Hf2Sn (space group P63/mmc) / MS0 / cell volume per atom: 21 A^3/atom
Na2MnSnS4 (space group I-4), (001) in-plane biaxial strain of +1% / r2SCAN+rVV10 (remark: doubtful: it relaxed to a cell whose proportions differ from the given one's by over 8%) / cell volume per atom: 24 A^3/atom
AgZnSbO4 (space group I-4) / GGA-PBEsol / E_form: -1.0 eV atom⁻¹
SrCaAuGa (space group R3m) / SevenNet-l3i5 (machine-learned potential) / C44: 4.64 GPa / Voigt-Reuss-Hill Poisson ratio ν_VRH: 0.350 / polycrystalline longitudinal sound velocity: 2.940 km/s / S-wave velocity of the polycrystalline material: 1.414 km/s / Debye temperature from elastic constants: 145.4 K
InAsO3 (space group R3m) / r²SCAN / me*: 0.48 m_e
TaCuSi2 (space group P4/nmm) / PET-OMat-S (machine-learned potential) / frequency of the lowest Γ-point optical mode (negative values denote imaginary frequencies): 97.92 1/cm
SrN3F (space group P21/m) / r²SCAN / me*: 1.33 m_e
Au2HgSnS3Te (space group Cm) / GGA-PBEsol (remark: without LO-TO splitting) / top zone-centre optical mode: 331 1/cm
CrB-type MnB / HSE (remark: doubtful) / frequency of the lowest Γ-point optical mode (negative values denote imaginary frequencies): 265.4 1/cm
CoMo (space group Pm-3m) / EAM (force field) (remark: not the ground state; without LO-TO splitting) / top zone-centre optical mode: 237 1/cm
Hf3TiSn8 (space group P422) / GGA-PBEsol / E_form: -0.2 eV atom⁻¹
Al4BSb5 (space group Imm2) / GGA-PBEsol / frequency of the lowest Γ-point optical mode (negative values denote imaginary frequencies): 49.83 1/cm / mean κ_lat (T = 300 K): 21.13 W/(m K) / average κL at 300 K (isotopically pure): 21.58 W/(m K)
ZnO (space group R3m) / optB86b-vdW / cell volume per atom: 12 A^3/atom [observed: ZnO (P63mc): volume 11.90 Å³/atom (293 K, diffraction)]
Mn2Al3In (space group Fmmm) / GGA-PBEsol / mixing enthalpy with respect to P4/mmm MnAl2 and P4/mmm MnIn2: 41.26 meV per atom / Voigt-Reuss-Hill Poisson ratio ν_VRH: 0.220 / polycrystalline longitudinal sound velocity: 6.267 km/s / S-wave velocity of the polycrystalline material: 3.754 km/s / Debye temperature from elastic constants: 484.2 K
Mg2CdZnO4 (space group P-42m) / PBEsol+U / C13: 109.0 GPa / C33: 137.3 GPa / C44: 56.98 GPa / Voigt-Reuss-Hill Poisson ratio ν_VRH: 0.368 / polycrystalline longitudinal sound velocity: 5.962 km/s / S-wave velocity of the polycrystalline material: 2.725 km/s
W3MoS2Se6 (space group P3m1), -0.75% biaxial strain in the (0001) plane / GFN1-xTB (tight binding) (remark: doubtful: it relaxed to a cell whose proportions differ from the given one's by over 8%; without LO-TO splitting) / top zone-centre optical mode: 441 1/cm
Sc2AuIn (space group P4/mmm), at p = 2 GPa / LDA / near-Fermi-level density of states (DOS, window half-width ≈ 0.2 eV): 0.759 states/eV per atom
ZrSn2Se6 (space group R-3) / LDA (remark: without LO-TO splitting) / top zone-centre optical mode: 240 1/cm
TaW4Mo (space group Pm) / GGA-PBEsol (remark: doubtful: it relaxed to a cell whose proportions differ from the given one's by over 8%) / calculated VBM–CBM gap: 0.0 eV
KNaTl2Cl4 (space group P2/m), on the lattice of KNaTl2Br4 / WC / calculated VBM–CBM gap: 3.4 eV
MgLaLuSiO6 (space group R3) / GGA-PBEsol / static dielectric constant ε0: 20
HfZrGe2O8 (space group Cm) / rev-vdW-DF2 (remark: doubtful: it includes the strain energy of another functional's geometry) / E_form: -2.7 eV atom⁻¹
LaGaSe2 (space group Pmn21) / GGA-PBEsol / S-wave velocity of the polycrystalline material: 2.445 km/s / Debye temperature from elastic constants: 280.4 K
Mg4AuAl (space group I422) / GGA-PBEsol (remark: without LO-TO splitting) / top zone-centre optical mode: 326 1/cm
NbZrTa2Si2 (space group Fmm2), lattice fixed to that of HfZrTa2Si2 / r²SCAN / near-Fermi-level density of states (DOS, window half-width ≈ 0.2 eV): 0.602 states/eV per atom / Drude ħω_p (rms average over x, y and z): 3.773 eV / bulk resistivity × MFP, directional mean: 14.31 10⁻¹⁶ Ω m²
Ga2Te5 (space group I4/m) / LDA / E_form: -0.2 eV atom⁻¹
Ga5AlAs6 (space group P3m1) / r²SCAN (remark: without LO-TO splitting) / top zone-centre optical mode: 376 1/cm
ZrPd (space group P4/nmm) / MS-B86bl / near-Fermi-level density of states (DOS, window half-width ≈ 0.2 eV): 0.878 states/eV per atom
Hf2MnRh (space group P4/mmm) / SevenNet-l3i5 (machine-learned potential) / VRH shear modulus G: 17.29 GPa / VRH Young's modulus: 49.97 GPa / C11: 188.2 GPa / C12: 140.7 GPa / C13: 129.6 GPa / C33: 186.7 GPa
Hf2CSe (space group P63/mmc) / SevenNet-0 (machine-learned potential) / cell volume per atom: 16 A^3/atom
Na2ZnSnSTe3 (space group Cm) / PET-OMat-S (machine-learned potential) (remark: without LO-TO splitting) / top zone-centre optical mode: 284 1/cm
Sc2Rh2Zn (space group Immm) / MS-PBEl / near-Fermi-level density of states (DOS, window half-width ≈ 0.2 eV): 0.498 states/eV per atom